Simulation summary

Task: estimate the PBE0 result for substitutional Ge on the Si site (Ge_{Si}) (site 1 of 2) in delta′-SrSiO₃ in P2₁/c (1/8 substitution).
Answer: computed largest eigenvalue gap in the neighborhood of the Fermi level 6.949 eV and computed HOMO-LUMO energy gap ΔEHL 6.949 eV

Task: estimate the M06-HF result for Sn substituting for Si in Bi2Si2O7 in C2/m (1 in 6).
Answer: computed largest eigenvalue gap in the neighborhood of the Fermi level 9.802 eV and computed HOMO-LUMO energy gap ΔEHL 9.802 eV

Task: estimate the HSE06 result for Ti substituting for Hf in HfSe in I41md (1 in 18) (remark: doubtful: the k-points may have missed a band edge, or a crossing of bands).
Answer: computed largest eigenvalue gap in the neighborhood of the Fermi level 0.230 eV and computed HOMO-LUMO energy gap ΔEHL 0.230 eV

Q: What does r²SCAN give for I substituting for Se in Fr3TeSe in P3 (1 in 6) (remark: doubtful)?
A: The computed largest eigenvalue gap in the neighborhood of the Fermi level is 1.634 eV.

Task: estimate the TASK result for substitutional vanadium on the In site in corundum-type In₂O₃ (1/16 substitution).
Answer: computed largest eigenvalue gap in the neighborhood of the Fermi level 2.621 eV and computed HOMO-LUMO energy gap ΔEHL 0.270 eV
Experimentally, undoped In2O3 (corundum type, R-3c) has a band gap of 3.0 eV (approximate).

Task: estimate the HSE06 result for a neutral interstitial B atom (Bᵢ) in O2 Si1 in P1 (supercell of 24 atoms).
Answer: computed largest eigenvalue gap in the neighborhood of the Fermi level 3.606 eV, computed HOMO-LUMO energy gap ΔEHL 2.796 eV, net spin magnetic moment per cell 1 Bohr magnetons and largest atomic spin magnetic moment 0.167 Bohr magnetons
As measured, undoped O2 Si1 (amorphous, fused silica) has a band gap of 9.0 eV (298 K).

Task: estimate the PBE0 result for a neutral Sb antisite on the As site (Sb_{As}) (next to 4 Al) in ordered Ga₀.₂₅Al₀.₇₅As₀.₅Sb₀.₅ in R3m (supercell of 32 atoms).
Answer: computed largest eigenvalue gap in the neighborhood of the Fermi level 1.234 eV and computed HOMO-LUMO energy gap ΔEHL 1.234 eV

Task: estimate the r²SCAN result for K2FeO6I in Fm-3m (remark: not the ground state; doubtful).
Answer: computed largest eigenvalue gap in the neighborhood of the Fermi level 0.597 eV and computed HOMO-LUMO energy gap ΔEHL 0.597 eV

Q: What does r²SCAN give for Hg substituting for Cd (site 2 of 5) in Cd5ZnS3Te3 in Cm (1 in 15)?
A: The computed largest eigenvalue gap in the neighborhood of the Fermi level is 0.963 eV and the computed HOMO-LUMO energy gap ΔEHL is 0.963 eV.

Q: What does HSE06 give for Al5 In2 Sb7 in Imm2?
A: The computed largest eigenvalue gap in the neighborhood of the Fermi level is 1.576 eV and the computed HOMO-LUMO energy gap ΔEHL is 1.576 eV.

Task: estimate the PBE0 result for a neutral interstitial Cu atom (Cuᵢ) in monoclinic BaCO₃ (supercell of 40 atoms).
Answer: computed largest eigenvalue gap in the neighborhood of the Fermi level 2.626 eV, computed HOMO-LUMO energy gap ΔEHL 2.244 eV, net spin magnetic moment per cell 1 Bohr magnetons and largest atomic spin magnetic moment 0.311 Bohr magnetons

Task: estimate the AM05 result for substitutional S on the O site (S_{O}) in Ca1 O6 Te1 Zr1 in P312 (1/18 substitution).
Answer: computed largest eigenvalue gap in the neighborhood of the Fermi level 1.960 eV and computed HOMO-LUMO energy gap ΔEHL 1.960 eV

Q: What does GW (G0W0 from r2SCAN) give for a neutral O vacancy (V_{O}) (site 3 of 7) in Bi4 Li1 Nb3 O14 in C2/c (supercell of 44 atoms) (remark: doubtful)?
A: The computed largest eigenvalue gap in the neighborhood of the Fermi level is 2.194 eV.
When undoped Bi4 Li1 Nb3 O14 (C2/c) is measured, the band gap is 3.0 eV (UV-visible spectra).

Q: What does LDA give for As4 Ga6 In1 P3 in R3m?
A: The computed largest eigenvalue gap in the neighborhood of the Fermi level is 0.389 eV and the computed HOMO-LUMO energy gap ΔEHL is 0.389 eV.

Q: What does DD-RSH-CAM give for a neutral interstitial H atom (Hᵢ) in Cl6 In1 Rb2 Sc1 in R3̄ (supercell of 30 atoms)?
A: The computed largest eigenvalue gap in the neighborhood of the Fermi level is 3.400 eV, the computed HOMO-LUMO energy gap ΔEHL is 3.400 eV, the net spin magnetic moment per cell is 1 Bohr magnetons and the largest atomic spin magnetic moment is 0.410 Bohr magnetons.

Task: estimate the HSE06 result for substitutional Zn on the Al site (Zn_{Al}) (site 6 of 6) in Al6 As5 Ga1 P2 in R3m (1/18 substitution).
Answer: computed largest eigenvalue gap in the neighborhood of the Fermi level 1.796 eV and computed HOMO-LUMO energy gap ΔEHL 0.000 eV

Q: What does r²SCAN give for substitutional S on the O site (S_{O}) in Ca1 O4 Sc2 in I4₁/amd (1/16 substitution)?
A: The computed largest eigenvalue gap in the neighborhood of the Fermi level is 3.534 eV and the computed HOMO-LUMO energy gap ΔEHL is 3.534 eV.

Q: What does DD-RSH-CAM give for substitutional Mo on the Se site (Mo_{Se}) (site 1 of 2) in ε-InSe in P6̄m2 (1/16 substitution) (remark: doubtful: the moment doesn't fit the electron count, so bands are partly filled on this k-mesh)?
A: The computed largest eigenvalue gap in the neighborhood of the Fermi level is 0.203 eV, the computed HOMO-LUMO energy gap ΔEHL is 0.000 eV, the net spin magnetic moment per cell is 0.500 Bohr magnetons and the largest atomic spin magnetic moment is 0.176 Bohr magnetons.
As measured, undoped InSe (P-6m2) has a band gap of 1.31 eV (4 K, near-band-edge photoluminescence peak).

Task: estimate the r2SCAN0 result for Zn substituting for Ag (3-fold site) in Ca2RuAg3O6 in C2/m (1 in 9) (remark: not the ground state; doubtful: the k-mesh, or the interpolation on it, may be too coarse).
Answer: computed largest eigenvalue gap in the neighborhood of the Fermi level 1.250 eV and computed HOMO-LUMO energy gap ΔEHL 0.071 eV

Task: estimate the MGGAC result for ordered PbSe₀.₅Te₀.₅ in R3m.
Answer: computed largest eigenvalue gap in the neighborhood of the Fermi level 1.186 eV and computed HOMO-LUMO energy gap ΔEHL 1.186 eV
Experiment gives PbSe0.5Te0.5 (alloy, Fm-3m) a band gap of 0.3 eV (300 K, optical gap).

Q: What does HSE06 give for a neutral O vacancy (V_{O}) (next to 3 Li, 1 Mg and 2 Ru) in Li2 Mg1 O4 Ru1 in P2/m (supercell of 32 atoms)?
A: The computed largest eigenvalue gap in the neighborhood of the Fermi level is 1.208 eV, the computed HOMO-LUMO energy gap ΔEHL is 1.208 eV, the net spin magnetic moment per cell is 8 Bohr magnetons and the largest atomic spin magnetic moment is 1.418 Bohr magnetons.

Task: estimate the r2SCAN+rVV10 result for alpha-Y₂NCl₃.
Answer: computed largest eigenvalue gap in the neighborhood of the Fermi level 4.062 eV and computed HOMO-LUMO energy gap ΔEHL 4.062 eV

Task: estimate the GW (G0W0 from r2SCAN) result for a neutral interstitial O atom (Oᵢ) in Cl6 Cs2 Pb1 in P3̄ (supercell of 27 atoms).
Answer: computed largest eigenvalue gap in the neighborhood of the Fermi level 3.038 eV and computed HOMO-LUMO energy gap ΔEHL 2.451 eV

Q: What does r2SCAN0 give for ordered CdSe₀.₁₂₅Te₀.₈₇₅ in P3m1?
A: The computed largest eigenvalue gap in the neighborhood of the Fermi level is 2.242 eV and the computed HOMO-LUMO energy gap ΔEHL is 2.242 eV.

Task: estimate the B3LYP result for a neutral interstitial O atom (Oᵢ) in As6 Ga7 P1 in R3m (supercell of 42 atoms).
Answer: computed largest eigenvalue gap in the neighborhood of the Fermi level 1.716 eV and computed HOMO-LUMO energy gap ΔEHL 1.716 eV

Q: What does HSE06 give for chalcopyrite MgGeP₂?
A: The computed largest eigenvalue gap in the neighborhood of the Fermi level is 2.102 eV and the computed HOMO-LUMO energy gap ΔEHL is 2.102 eV.
In experiments on MgGeP2 (sphalerite, F-43m), the band gap is 2.0 eV.

Task: estimate the HISS result for substitutional Mo on the W site (Mo_{W}) in O3 W1 in P2₁2₁2₁ (1/8 substitution) (remark: doubtful: the cells may differ in a second way, such as a distortion that only some of them made, so their differences needn't come from the stated change).
Answer: computed largest eigenvalue gap in the neighborhood of the Fermi level 3.558 eV and computed HOMO-LUMO energy gap ΔEHL 3.558 eV
Measurements on undoped O3 W1 (P21/c) find a band gap of 2.6 eV.

Q: What does r²SCAN give for a neutral Sb vacancy (V_{Sb}) (site 1 of 4) in ordered GeSb₂S₀.₅Te₃.₅ in Pm (supercell of 28 atoms)?
A: The computed largest eigenvalue gap in the neighborhood of the Fermi level is 0.386 eV and the computed HOMO-LUMO energy gap ΔEHL is 0.000 eV.

Q: What does HSE12 give for a neutral Al vacancy (V_{Al}) in ordered In₀.₆Al₀.₄N in Imm2 (supercell of 30 atoms)?
A: The computed largest eigenvalue gap in the neighborhood of the Fermi level is 0.700 eV, the computed HOMO-LUMO energy gap ΔEHL is 0.700 eV, the net spin magnetic moment per cell is 3 Bohr magnetons and the largest atomic spin magnetic moment is 0.726 Bohr magnetons.
In the lab, In0.6Al0.4N (alloy, P63mc) shows an optical gap of 2.3 eV (film, 298 K, apparent gap, high residual carrier concentration, optical transmittance).

Task: estimate the r2SCAN0 result for a neutral N vacancy in BaLaNO in Pmc21 (32-atom cell) (remark: doubtful).
Answer: computed largest eigenvalue gap in the neighborhood of the Fermi level 1.082 eV

Q: What does PBE0 give for substitutional K on the Ba site (K_{Ba}) in Ba1 O8 V3 in P2₁/m (1/4 substitution) (remark: doubtful)?
A: The computed largest eigenvalue gap in the neighborhood of the Fermi level is 1.571 eV.

Task: estimate the r2SCAN+SOC result for substitutional Ga on the Zn site (Ga_{Zn}) in Ba1 Ca1 S3 Zn1 in Cmcm (1/6 substitution).
Answer: computed largest eigenvalue gap in the neighborhood of the Fermi level 1.908 eV and computed HOMO-LUMO energy gap ΔEHL 0.000 eV